When VMn2Al (Fm-3m) is measured, the ordered moment is 1.5 μB (for Mn, give or take 0.3, by neutron diffraction). We ran GGA-PBEsol on VMn2Al (I4/mmm) (remark: doubtful) and found that its mean density of states in a window of roughly ±0.4 eV centred on E_F is 0.698 states/eV per atom, its near-E_F spin polarization is -73.22 %, its highest Γ-point phonon frequency of the simulation cell is 391.8 cm-1 and its largest local magnetic moment (spin contribution) is 1.327 Bohr magnetons.